SnSiO4 [P2_1]; GGA-PBE; atomic volume 15.3 Å³ per atom
IrTe2 [P-3m1]; SevenNet-0 (machine-learned potential); atomic volume 25.1 Å³ per atom [experimental value: IrTe2 (C2): volume 23.77 Å³/atom (100 K, diffraction)]
MoHfO5 [I4mm]; LAK (remark: doubtful); directional harmonic mean hole mass ⟨1/m_h*⟩⁻¹ 1.562 mₑ
fluorite-type PbF2; r²SCAN; static relative permittivity 31.0 [experimental value: static permittivity 29.3 (cubic, temperature doubtful, printed as about 20 K)]
RhCu [P-6m2]; GGA-PBEsol; mass density 10.87 g cm⁻³; mean nearest-neighbour (NN) spacing 2.614 Å; lattice parameter along the a axis 2.625 Å; cell length c 4.261 Å; average nearest-neighbor distance at the 12-coordinate Rh site 2.620 Å
InAlP2 [P3m1], +0.5% biaxial strain in the (0001) plane; GGA-PBE; lattice strain perpendicular to the (0001) planes -0.243 %
Hf3SiO8 [Immm], +0.8% [010] uniaxial strain; GGA-PBE; energy relative to the unstrained structure 0.840 meV per atom; uniaxial stress (+ tensile, − compressive) 3.236 GPa
SnCoCu2Se4 [I-42m], biaxial ε_∥ = +2.4%, (110) plane; GGA-PBEsol; lattice parameter along the a axis 5.634 Å; cell length c 11.30 Å; mass density 5.754 g cm⁻³; mean nearest-neighbour (NN) spacing 2.391 Å; shortest bond length from Sn to its first coordination sphere 2.632 Å; longest Sn–neighbour distance in the first coordination sphere 2.663 Å [experimental value: unstrained SnCoCu2Se4 (tetragonal, I-42m): a = 5.667 Å, density 5.6699 g/cm³ (calculated from X-ray cell)]
Ca3RhFeO6 [R-3c]; r²SCAN; net magnetization 0.00 μB per atom
Co3Ni3Sn4TeS3 [Cm], -1.6% uniaxial strain along [010]; GGA-PBE; D(E) averaged from about 0.4 eV below to about 0.4 eV above E_F 0.648 states/eV per atom; energy relative to the unstrained structure 1.404 meV per atom; uniaxial stress (+ tensile, − compressive) -1.830 GPa
wurtzite MgSe [P6_3mc]; GGA-PBE; calculated E_g (direct) 2.553 eV [experimental value: MgSe (zincblende, F-43m): band gap 4.0 eV]
HgNaBr2 [R-3m]; PET-OMat-S (machine-learned potential); atomic volume 30.0 Å³ per atom
GeSi7 [Pmm2], at 2 GPa; GGA-PBEsol; lattice parameter along the a axis 3.837 Å; b-axis length 7.672 Å; cell length c 5.407 Å; mass density 2.809 g cm⁻³; mean nearest-neighbour (NN) spacing 2.339 Å
Au2CaBaSi2 [Pmm2], -1.5% [001] uniaxial strain; GGA-PBEsol; lattice parameter along the a axis 4.258 Å; b-axis length 4.645 Å; cell length c 7.327 Å; mass density 7.190 g cm⁻³; mean nearest-neighbour (NN) spacing 2.721 Å; shortest bond length from Ca to its first coordination sphere 3.298 Å
Cs4PdNiAs4 [C2/m]; HSE; calculated energy gap 1.30 eV
NiPt2CoSi4 [Pm]; MS2 (remark: doubtful: it includes the strain energy of another functional's geometry); enthalpy of formation -0.50 eV/atom
GaCuRe2 [P4/mmm]; optB88-vdW (remark: doubtful: it includes the strain energy of another functional's geometry); enthalpy of formation 0.52 eV/atom
NbTaCN [Pm], +1.5% [100] uniaxial strain; r²SCAN; atomic volume 13.7 Å³ per atom
Al2CuCo [P4/mmm], +1.5% [001] uniaxial strain; GGA-PBE; lattice parameter along the a axis 2.868 Å; cell length c 6.099 Å; mass density 5.841 g cm⁻³; mean nearest-neighbour (NN) spacing 2.506 Å; shortest bond length from Al to its first coordination sphere 2.474 Å; longest Al–neighbour distance in the first coordination sphere 3.265 Å
HfSe2, two-dimensional structure; r²SCAN; E_vac − E_VBM 5.94 eV
β-Sn3N4 [P63/m]; GGA-PBEsol (remark: without LO-TO splitting); ω_max(Γ) 759 cm-1
B3SbP2 [Cc]; revTPSS (remark: doubtful: it includes the strain energy of another functional's geometry); enthalpy of formation -0.06 eV/atom
AuPd [R-3m], biaxial ε_∥ = +0.8%, (0001) plane; GGA-PBE; D(E) averaged from about 0.2 eV below to about 0.2 eV above E_F 0.661 states/eV per atom; mean Fermi velocity ⟨v_F⟩ 4.915 10⁵ m/s; energy relative to the unstrained structure 1.459 meV per atom; ⟨σ_∥⟩ (tension positive) 1.685 GPa
perovskite SnBaO3, P4mm symmetry prior to optimization; PBE0 (remark: doubtful: it includes the strain energy of another functional's geometry); energy per atom referenced to the Pm-3m structure 0.02 meV per atom
CdZnSe2 [R3m], +2% biaxial strain in the (0001) plane; GGA-PBEsol (remark: without LO-TO splitting); ω_max(Γ) 208 cm-1
Mg2ZnP2 [I4/mmm]; GGA-PBEsol (remark: doubtful: the cell is unstable against strain in DFT); second-order elastic constant C11 100.8 GPa; second-order elastic constant C12 38.54 GPa; second-order elastic constant C13 15.75 GPa; second-order elastic constant C33 157.0 GPa; second-order elastic constant C44 -39.46 GPa
HfIn2CdO6 [P-6m2]; GGA-PBEsol; D(E) averaged from about 0.2 eV below to about 0.2 eV above E_F 0.111 states/eV per atom
PbSiS4 [I-4], external pressure of 1.5 GPa; B3PW91; calculated energy gap 1.82 eV
TiSr2N2I2 [I4/mmm]; WC; calculated energy gap 0.26 eV
hexagonal MoSi2; AM05; enthalpy of formation -0.64 eV/atom [experimental value: MoSi2 (I4/mmm): formation enthalpy -132 kJ/mol, or -0.455 eV/atom (298 K, Knudsen effusion)]
Hg2Cd3Se5 [I-4m2], biaxial ε_∥ = -3.6%, (110) plane; PET-OMat-S (machine-learned potential); energy relative to the unstrained structure 10.56 meV per atom; ⟨σ_∥⟩ (tension positive) -1.571 GPa
SnSi3Ge4 [P-4m2], -0.8% uniaxial strain along [001]; GFN1-xTB (tight binding); lowest zone-center optical phonon frequency (negative if imaginary) 39.94 cm-1